Calculated properties

Crystal; Symmetry; Functional; Result; measured
BP (boron phosphide); P63/mmc; GFN1-xTB (tight binding); frequency of the highest optical mode at Γ in the computed cell 914.2 cm^-1; -
Sc3FeRh2; P4/mmm; PBEsol+DMFT; "largest long-lived d-shell local moment in the paramagnetic state 0.541 Bohr magnetons; maximum equal-time d-shell moment 1.757 Bohr magnetons; QP mass enhancement 1.458"; -
ordered InP0.6As0.4; Imm2; MVS; calculated smallest direct gap 1.562 eV; InP0.6As0.4 (alloy, F-43m): band gap 0.93 eV (film, 4 K, photoluminescence)
ferroelectric lithium niobate; R3c; DFT (r2SCAN); low-frequency dielectric constant 34; static permittivity 28 (single crystal, along polar axis)